Computed values

- (10-10) Al5Si surface (No. 189), 12.7 Å slab: PBEsol calculated band gap 0.00 eV
- skippenite (Bi2Se2Te): revM06 calculated widest gap near the Fermi level 2.808 eV, calculated gap between filled and empty levels 2.808 eV; vs expt.: Bi2Se2Te (alloy, R-3m): band gap 0.25 eV (ARPES at 10-80 K)
- In4Ir6Sc3Zr (No. 6): r²SCAN energy of formation -0.71 eV/atom
- GaZnCa6 (No. 139), Ga_Zn^0 center, calculated in a cell of 32 atoms: r²SCAN density of states within about 0.4 eV of the Fermi level 0.748 states/eV per atom